Q: What does r2SCAN+D4 give for Cd2At2IO9(IO3) (P21)?
A: The lowest optical phonon frequency ω$_{opt}$(Γ) is 39 cm⁻¹, the highest Γ-point phonon frequency including LO–TO splitting is 790 cm⁻¹ and the minimum principal static dielectric constant ε$_{s}$,min is 13.47.

Q: What does PBE0 give for Na2HfF6 (P-31m)?
A: The formation energy is -3.54 eV per atom.

Task: estimate the r²SCAN result for NaLi$_{4}$CuN$_{2}$ (P6/mmm, #191).
Answer: ρ$_{calc}$ 2.47 g cm⁻³, E$_{compound}$ − E$_{competing}$ phases 48 meV/atom, E$_{coh}$ 2.92 eV per atom and DOS at the Fermi level 0.03 per eV per atom

Task: estimate the GW (G₀W₀@r2SCAN) result for wurtzite cadmium telluride (P6$_{3}$mc, #186).
Answer: theoretical band gap E$_{g}$ 1.78 eV
Experimentally, CdTe (P63mc) has a band gap of 1.47 eV (film, UV-Vis absorption).